Simulation summary

| compound | space group | functional | result | experiment |
|---|---|---|---|---|
| ZnSb2O6 | P42/mnm | BEEF-vdW | a-axis length 4.768 Å; lattice parameter c 9.455 Å | a = 4.67, c = 9.26 Å (trirutile) |
| C15 YIr2 | - | PBEsol | a-axis length 7.492 Å | a = 7.5 Å (diffraction) |
| monoclinic B4C | #8 | vdW-DF3-opt2 | calculated energy band gap 2.90 eV | B4C (icosahedral, R-3m): band gap = 2.0 eV |
| cubic Sc2O3 | - | r2SCAN | a-axis length 9.848 Å | a = 9.846 Å (cubic C-type (bixbyite)) |